First-principles data

Li5H4F [R-3m] was studied in SevenNet-l3i5 (machine-learned potential), where its volume equals 8.2 A^3/atom.

Within r²SCAN, InB4P3As2 [R3m] (at 1.5 GPa) is found to have an electronic DOS in a window of about ±0.2 eV centered on the Fermi energy of 0.148 states/eV per atom.

Hg2MgSe3 [Cmc21, No. 36] was studied in r²SCAN (remark: without LO-TO splitting), where its maximum zone-center phonon frequency (no LO-TO splitting) equals 279 cm⁻¹.

Within PET-MAD-S 1.6+D3(BJ) (machine-learned potential), V4Ba5O15 [P-3m1, No. 164] is found to have an elastic modulus C44 of 36.46 GPa, a Hill-averaged Poisson ratio of 0.351, a longitudinal sound velocity vl (polycrystalline) of 5.270 km/s, a polycrystalline transverse sound velocity of 2.526 km/s and a Debye temperature derived from elastic moduli of 360.0 K.

Al3W [Pm-3m, No. 221] was studied in SevenNet-l3i5 (machine-learned potential) (remark: without LO-TO splitting), where its maximum zone-center phonon frequency (no LO-TO splitting) equals 346 cm⁻¹.

Within PET-OMAD-S (machine-learned potential), chalcopyrite zinc silicon nitride ((001) biaxial strain, ε = +1%) is found to have a volume of 10.3 A^3/atom.

Within TPSS, Al4N3P [Pm] is found to have a volume of 12.6 A^3/atom.

Within r²SCAN, PtIrGe [P-62m, No. 189] is found to have an electronic DOS in a window of about ±0.2 eV centered on the Fermi energy of 0.743 states/eV per atom.

Within rev-vdW-DF2, NbW3 [Immm] (at 2 GPa) is found to have a volume of 16.2 A^3/atom.

Ba2H3Br [P-3m1] was studied in r²SCAN, where its volume equals 21.9 A^3/atom. In the lab, Ba2H3Br (P-3m1) shows a volume of 21.56 Å³/atom (diffraction).

TiAg2Rb2Se4 [C222, No. 21] was studied in r2SCAN+D3(BJ)-ATM, where its ⟨ε∞⟩ equals 5.059 and its polarization-averaged long-wavelength refractive index equals 2.249.

Within PBEsol, ordered Sc0.5In0.5N [R-3m, No. 166] is found to have an orientationally averaged effective hole mass (harmonic average) of 0.399 m₀, a G_Hill of 110.1 GPa, a Young's modulus (Voigt–Reuss–Hill average) of 278.2 GPa, an elastic modulus C11 of 386.7 GPa and an elastic modulus C12 of 114.5 GPa.

ordered PdGe0.5Si0.5 [Fm-3m, No. 225] was studied in r²SCAN, where its volume equals 14.8 A^3/atom.

Within HSE06, ordered Ba0.5Sr1.5MgSbAs [Cm, No. 8] is found to have a bulk modulus of 37 GPa.

Bi2Ca3Ba3SbH3 [R32, No. 155] (pressurized to 2 GPa) was studied in PBEsol, where its lowest zone-center optical phonon frequency (negative if imaginary) equals 42.16 cm⁻¹.

Within PET-OMat-S (machine-learned potential), MnCrTa [Imma, No. 74] is found to have a bulk modulus of 222 GPa.